1. As2B3Sb (I-4m2), biaxially strained by -2% in the (001) plane: DD-RSH-CAM theoretical E_g^dir 1.625 eV
2. AlAsIn3Sb3 (P3m1), constrained to the Ga3AlAsSb3 lattice: WC electronic DOS in a window of about ±0.2 eV centered on the Fermi energy 0.030 states/eV per atom
3. Ni7Hg (Fm-3m): HSE06 (remark: without LO-TO splitting) ω_max(Γ) 283 cm-1
4. LiO (lithium peroxide) (P4_2/mnm), ε_[100] = +1.6%, uniaxial: HSE06 (remark: without LO-TO splitting) ω_max(Γ) 941 cm-1; vs experiment: unstrained LiO (P63/mmc): highest zone-centre phonon = 790 cm⁻¹ (powder, Raman)
5. Mg2O6SrTe (R-3): HSE06 volume per atom 12.6 Å3/atom
6. BrCl2In (C2/m), +1.5% [010]/[001] shear strain: HSE06+D3 (remark: without LO-TO splitting) ω_max(Γ) 280 cm-1
7. CPbSi4 (Imm2), ε_[010] = -3.6%, uniaxial: r2SCAN lattice parameter b 3.749 Å, D_calc 4.856 g/cm3, mean nearest-neighbor separation 2.196 Å, mean ε_trans 0.902 %
8. GePdTi (F-43m): PBEsol+DMFT largest screened d-shell local moment in the paramagnetic phase 0.034 μ_B, largest unscreened (instantaneous) d-shell local moment 1.606 μ_B